Simulation summary

Measurements on TiO2 (I41/amd) find a smallest direct gap of 3.98 eV (anatase, experiment quoted from earlier work). Within PBE0, anatase (titania) is found to have a calculated smallest direct gap of 4.636 eV.

Within PET-OMat-S (machine-learned potential), α-Ti in P63/mmc (+1.5% uniaxial strain along [11-20]) is found to have an energy relative to the unstrained cell of 2.530 meV/atom and a uniaxial stress, positive in tension of 2.530 GPa.

Within optB86b-vdW, As1 Nb2 P3 Ta2 in C2 (uniaxial [010] strain of -3%) is found to have a volume of 16.0 Å³/atom.

Within MACE-MPA-0+D3(BJ) (machine-learned potential), C2 Te1 Zn5 in P-62m (biaxially strained by -2% in the (0001) plane) (remark: without LO-TO splitting) is found to have a highest zone-center phonon frequency of 584 cm-1.

Within LAK, Ge1 Pt2 in P6_3/mmc (lattice fixed to that of Co2Ge) is found to have a calculated band gap of 0.00 eV.

WMo in Cmme (at 6 GPa) was studied in vdW-DF-cx (remark: without LO-TO splitting), where its highest zone-center phonon frequency equals 269 cm-1.

Ge1 Hf1 Si7 Ti7 in Pm (biaxially strained by +4.5% in the (001) plane) was studied in r²SCAN, where its density of states within about 0.4 eV of the Fermi level equals 0.424 states/eV per atom, its energy relative to the unstrained cell equals 54.08 meV/atom and its mean in-plane stress, positive in tension equals 11.60 GPa.

ordered Ge0.5Si0.5C in R3m was studied in optB88-vdW, where its volume equals 11.6 Å³/atom.

Within HSE06@PBE, a nanosheet of GaTe (gallium(II) telluride) (lattice fixed to that of GaSe) is found to have an electron affinity of 3.28 eV.

Within PBE+D4, AuO2 (gold dioxide) in Cmcm (uniaxial [100] strain of +0.8%) is found to have a density of states within about 0.2 eV of the Fermi level of 0.772 states/eV per atom.

Within LAK, ilmenite-type MnGeO3 in R-3 (at 5 GPa) is found to have a mean electron effective mass of 0.34 m_e.

MoRe2Se4 in P1 was studied in PET-OMat-S+D3(BJ) (machine-learned potential), where its volume equals 20.6 Å³/atom.

Within MEAM (force field), Co6 Fe1 Mn1 in P4/mmm is found to have a bulk modulus of 200 GPa.

Within HSE06@PBE, ordered Sn0.75Ge0.25O2 in Immm is found to have a calculated band gap of 2.72 eV.

Within rev-vdW-DF2, As2 Sb2 Zn4 Zr1 in P4/mmm is found to have a density of states within about 0.2 eV of the Fermi level of 0.294 states/eV per atom.

B4 Hf5 N1 in R-3m was studied in MACE-MPA-0 (machine-learned potential), where its volume equals 13.8 Å³/atom.

Li4 O8 Se1 Te1 in Amm2 was studied in PBEsol (remark: doubtful), where its hole mass (harmonic mean over directions) equals 2.451 m_e.

Within PBE+U, Ba3 Lu1 O9 V2 in P6_3/mmc is found to have a volume of 14.1 Å³/atom.

Within PBEsol, C3 Ge2 Si3 Sn2 in R3m is found to have a calculated band gap of 0.00 eV.

Within PBEsol, La2 Mn2 O3 Se2 in I4/mmm (spin-paired calculation) is found to have a volume of 15.2 Å³/atom.

Hf1 S5 Se1 Zr2 in P3m1 was studied in PET-OMat-S+D3(BJ) (machine-learned potential) (remark: without LO-TO splitting), where its highest zone-center phonon frequency equals 346 cm-1.

ordered Mg0.25Zn0.75O in Pmm2 ([100] axis strained by +1.6%, remaining dimensions unchanged) was studied in rigid-ion Morse (force field), where its energy relative to the unstrained cell equals 1.969 meV/atom and its uniaxial stress, positive in tension equals 3.322 GPa.

A nanosheet of VCl3 (vanadium(III) chloride) was studied in HSE03 (remark: not the ground state), where its largest spin moment on one atom equals 1.878 μB.

ordered ZnS0.5Se0.5 in P3m1 (biaxially strained by +4.5% in the (0001) plane) was studied in LDA, where its volume equals 21.5 Å³/atom.

Within GFN1-xTB (tight binding), ordered Si0.5Ge0.25Sn0.25 in P3m1 (biaxially strained by -1.2% in the (10-10) plane) is found to have a volume of 24.9 Å³/atom.

Within r²SCAN, C3 Hf1 Ta1 W1 in I4mm (lattice fixed to that of TaNbWC3) is found to have a density of states within about 0.2 eV of the Fermi level of 0.314 states/eV per atom.

Measurements on AgCl (Fm-3m) find a static permittivity of 11.15 (295 K). Within PBE+D3(BJ), rock-salt silver(I) chloride is found to have a static dielectric constant of 11.8.

K1 Li1 Mn1 S2 in I-4m2 was studied in PET-OMat-S (machine-learned potential) (remark: not the ground state), where its shear modulus (Hill average) equals 10.59 GPa, its Young's modulus (Hill average) equals 28.17 GPa, its elastic constant C11 equals 69.78 GPa, its elastic constant C12 equals 11.24 GPa, its elastic constant C13 equals 12.80 GPa and its elastic constant C33 equals 41.82 GPa.

Ge1 Si1 W1 in Ibam was studied in r²SCAN, where its longest distance from Si to its first shell of neighbours equals 2.722 Å.

PtNiAu2 in P2/m was studied in PBE, where its largest spin moment on one atom equals 0.520 μB.

Within rev-vdW-DF2, NiCl2 (nickel(II) chloride) in C2/m (remark: not the ground state; doubtful) is found to have a hole mass (harmonic mean over directions) of 1.594 m_e.

Hg1 Mg1 S4 Zn2 in P3m1 (ordered P3m1 structure with 10% unlike-atom pairs) was studied in SevenNet-l3i5 (machine-learned potential), where its formation energy equals -0.77 eV/atom.